the ScGa₃C₃(11-20) surface [P-6m2] (3.4 Å film) was studied in r2SCAN, where its computed bandgap energy equals 0.00 eV.

Within PBE+D3(BJ), a two-dimensional crystal of TiSnS₄ [P2/m] (2 layers) is found to have a cleavage energy of 0.43 J m⁻².

the GaAl₂Bi₃(010) surface [Imm2] (13.5 Å film) was studied in PBEsol, where its E_surf equals 0.50 J m⁻².

The point defect I_Se in a sheet of HfSSe (1 in 12) was studied in PBE (remark: doubtful), where its electron work function equals 4.94 eV.

The point defect Bi_Pb in PbSiC₂ [R3m] (under -1% of biaxial strain in the (0001) plane (on the ordered crystal's own axes), 1 in 7) was studied in PBE (remark: doubtful), where its substitution energy E_sub equals 0.70 eV.

Within LDA, orthorhombic NiGe [Pnma] is found to have an electronic density of states near the Fermi level (within about 0.2 eV) of 0.273 states/eV per atom.

Within PBEsol, the Si₂CN₄(100) surface [Aea2] (5.5 Å film) is found to have an ionisation energy of 6.47 eV.

Within MACE-MPA-0 (machine-learned potential), the neutral point defect V_Al in In₂AlAs₃ [I-4m2] (30-atom cell, from the pure elements) is found to have an energy of formation of 2.44 eV.

the NbMo(010) surface [Cmmm] (18.2 Å film) was studied in PBEsol, where its electron work function equals 4.59 eV.

As measured, SiO2 (amorphous) has an electron affinity of 0.9 eV (300 K, approximate). Within PBEsol, the (0001) surface plane of low quartz (SiO₂) (9.1 Å film) is found to have an electron affinity of 4.66 eV.

The neutral point defect V_Ge (site 7 of 7) in SnSi₆Ge₇ [Cm] (42-atom cell, from the pure elements) was studied in PBEsol (remark: doubtful: it includes the strain energy of another functional's geometry), where its energy of formation equals 2.80 eV.

Within PET-MAD-S 1.6 (machine-learned potential), the WMo₂(001) surface [Fmmm] (13.4 Å film) is found to have an E_surf of 2.98 J m⁻².

The (110) surface of antifluorite Rb2Se [Fm-3m] (17.2 Å film) was studied in MACE-MPA-0 (machine-learned potential), where its E_surf equals 0.20 J m⁻².

Experimentally, the (001) surface of TiO2 (P42/mnm) has an ionisation energy of 7.36 eV (single crystal, (001) face, photoelectron spectroscopy). Within PBEsol, the (001) surface plane of rutile (TiO₂) (5.9 Å film) is found to have an ionisation energy of 6.86 eV.

A two-dimensional crystal of MoSeTe was studied in PBE+SOC (remark: doubtful), where its electron affinity equals 3.54 eV.

Within HSE06@PBE, the Ga₂AlAsSb₂(100) surface [Imm2] (6.4 Å film) is found to have an electron affinity of 4.42 eV.

Within r2SCAN+SOC, ZnSiBi₂ [I-42d] is found to have an electronic density of states near the Fermi level (within about 0.4 eV) of 0.086 states/eV per atom.

the S-phase MgCuAl₂(001) surface (14.2 Å film) was studied in PBEsol (remark: doubtful: it includes the strain energy of another functional's geometry), where its E_surf equals 1.59 J m⁻².

A neutral F interstitial in Ge3SiO8 [P2] (24-atom cell) was studied in PBE, where its total magnetization of the cell equals 1 μ_B and its largest local magnetic moment (spin contribution) equals 0.481 μ_B.

KLi₄NbO₅ [P-1] was studied in SevenNet-0 (machine-learned potential), where its average volume per atom equals 11.5 Å3/atom.

Within B3LYP, Li2H2SeO5 [P21] is found to have a computed bandgap energy of 6.39 eV.

The point defect Te_S in a sheet of NbS₂ (1 in 24) was studied in r2SCAN, where its electronic density of states near the Fermi level (within about 0.4 eV) equals 0.271 states/eV per atom.

the HgTe(110) surface [F-43m] (9.4 Å film) was studied in SCAN (remark: doubtful: it includes the strain energy of another functional's geometry), where its E_surf equals 0.14 J m⁻².

the CO₂(0001) surface [P3₁21] (4.6 Å film) was studied in PBEsol, where its electron affinity equals 3.77 eV.

A neutral Co-on-Li antisite in LiScCoH5 [P4/nmm] (32-atom cell) was studied in PBE (remark: doubtful), where its largest local magnetic moment (spin contribution) equals 1.902 μ_B.

The (001) surface of HfTiO4 [P2/c] (5.0 Å film) was studied in PBEsol, where its mean NN distance equals 1.924 Å, its distance between the top and bottom atomic planes of the slab equals 3.516 Å and its smallest interatomic separation equals 1.825 Å.

The (11-20) surface of FeCoNi [P3m1] (6.3 Å film) was studied in EAM (force field), where its E_surf equals 2.03 J m⁻².

The point defect As_Te in K₃SbTe₄ [I-43m] (1 in 16) was studied in PBEsol, where its total magnetization of the cell equals 1 μ_B and its largest local magnetic moment (spin contribution) equals 0.309 μ_B.

Within revPBE, VIr3 [Pm-3m] is found to have an electronic density of states near the Fermi level (within about 0.2 eV) of 0.550 states/eV per atom and a mean Fermi velocity ⟨v_F⟩ of 4.701 10⁵ m/s.

The (110) surface of ZrSi2 [Cmcm] (10.7 Å film) was studied in PBEsol, where its electronic density of states near the Fermi level (within about 0.2 eV) equals 0.358 states/eV per atom.

Within LDA (VWN), the point defect B_C (site 1 of 4) in Sn₃C₂Ge [P3m1] (25% B) is found to have an electronic density of states near the Fermi level (within about 0.4 eV) of 0.180 states/eV per atom.

the ε-Ti₂N(001) surface (9.1 Å film) was studied in PBE, where its electronic density of states near the Fermi level (within about 0.2 eV) equals 0.911 states/eV per atom.